Formula, Symmetry, System, Theory, Remark, Result, experiment
Li6CdTl5, #156, "Ge atom occupying a Tl lattice site (site 5 of 5), 1 in 15", DFT (PBE), -, "near-Fermi-level density of states (DOS, window half-width ≈ 0.4 eV) 0.362 states/eV per atom", -
Y2O3, #167, "(0001)-oriented surface, 5.1 Å film", HSE06 hybrid DFT, -, conduction band minimum below the vacuum level 1.18 eV, Y2O3 (Ia-3): electron affinity = 1.84 eV
Cs2PbGeI6, #83, -, TPSS, doubtful: it includes the strain energy of another functional's geometry, E_form -1.03 eV per atom, -
ZnSiH6, Imma, "F substituting for H (next to 1 Si), 1 in 24", DFT (PBE), -, a 6.346 angstrom; cell length b 6.431 angstrom; c 9.465 angstrom; average distance from the dopant site to its nearest neighbor 1.726 angstrom; change in cell volume per atom 1.057 %, -
SrAl4, #139, "(100)-oriented surface, 8.9 Å film", PBE+D3(BJ), -, work function Φ 3.93 eV, "SrAl4 (body-centred tetragonal, I4/mmm): work function = 3.05 eV (film, (001) face, UPS secondary electron cutoff)"
BiSbSe2Te, #166, "atomically thin sheet, 3 layers", DFT-LDA, -, valence band maximum below the vacuum level 5.48 eV, -
quartz (SiO2), #152, "(10-10)-oriented surface, 10.0 Å film", HSE06+D3(BJ), -, theoretical band gap 5.62 eV, "bulk SiO2 (quartz, P3121): band gap = 9.0 eV (approximate)"
Cd2SSe, #123, "neutral S-on-Se antisite, 32-atom cell", DFT (PBE), doubtful, "near-Fermi-level density of states (DOS, window half-width ≈ 0.4 eV) 0.091 states/eV per atom", -
Ta4N5, #87, -, DFT (PBEsol), -, a 6.821 angstrom; c 4.259 angstrom; density ρ 13.30 g/cc; average nearest-neighbor distance 2.099 angstrom; minimum nearest-neighbour distance 2.068 angstrom, "a = 6.84, c = 4.241 Å (tetragonal)"
RuIrSi4, #166, "(11-20)-oriented surface, 8.0 Å film", DFT-LDA, -, "near-Fermi-level density of states (DOS, window half-width ≈ 0.2 eV) 0.611 states/eV per atom", -
Zr2AlN MAX phase, -, -, LAK, -, "near-Fermi-level density of states (DOS, window half-width ≈ 0.4 eV) 0.359 states/eV per atom", -
MgAl3B8, #47, "neutral B vacancy (site 3 of 3), 48-atom cell, from the pure elements", PET-OMat-S (machine-learned potential), -, formation energy E_f 2.37 eV, -